DFT results

GW (G0W0 from LDA) gives Al3 As1 P2 (space group P3m1, no. 156) a computed energy gap of 1.79 eV.
HSE06@PBE predicts that a sheet of Al2SeS (+1% biaxial strain in its plane) has a computed energy gap of 2.77 eV.
PBEsol gives ordered Sn0.25Ge0.625Si0.125 (space group Fmm2, no. 42) a computed energy gap of 0.00 eV.
HSE06@PBE gives Ge2 O4 Sn1 Zn1 (space group Cm, no. 8) a computed energy gap of 1.88 eV.
PBE gives Al2 Ba1 Hf1 O6 (space group R32, no. 155) a computed energy gap of 3.31 eV.
LDA gives magnesium metagermanate (MgGeO3) (space group Cm, no. 8) a computed energy gap of 0.00 eV. In experiments on MgGeO3 (Pbca), the optical gap is 5.68 eV (polycrystal, 295 K, diffuse reflectance).
PBE predicts that AlN (space group F-43m) (at 3 GPa) has a computed energy gap of 3.31 eV. As measured, AlN (zincblende, F-43m) at ambient pressure has a band gap of 5.34 eV.
r²SCAN predicts that Cd5 Mg1 S3 Se3 (space group P3m1, no. 156) has a computed energy gap of 1.29 eV.
r²SCAN gives SnSi5C6 (space group Cm) (+2.4% biaxial strain in the (001) plane, other dimensions held) a computed energy gap of 1.41 eV.
HSE06 predicts that an ultrathin sheet of ordered W0.5Mo0.5SSe (biaxially strained in plane by +0.8%) has a computed energy gap of 2.17 eV.
r²SCAN gives Br4 Cd3 Cl2 (space group P-1, no. 2) ((100)-plane biaxial strain: -3.6%, cell clamped out of plane) a computed energy gap of 3.44 eV.
HSE06@PBE predicts that ZnSiO3 (space group C2/m) (+2% uniaxial strain along [010]) has a computed energy gap of 4.48 eV.
PBEsol gives H6 Hf2 Ti3 Zr1 (space group Pm, no. 6) a computed energy gap of 0.00 eV.
HSE06 gives 4H-Ge (space group P63/mmc) (started as P63/mmc) (remark: doubtful: the step to a band edge, which was taken from another method's bands, may not hold here) a computed energy gap of 0.00 eV.
GLLB-SC predicts that 6H-SiC (space group P63mc) (+2% biaxial strain in the (10-10) plane) has a computed energy gap of 3.02 eV. Experiment gives unstrained SiC (6H, P63mc) a band gap of 3.03 eV (300 K).
HSE06 predicts that sodium nitride (Na3N) (space group P6_3/mmc, no. 194) has a computed energy gap of 0.15 eV.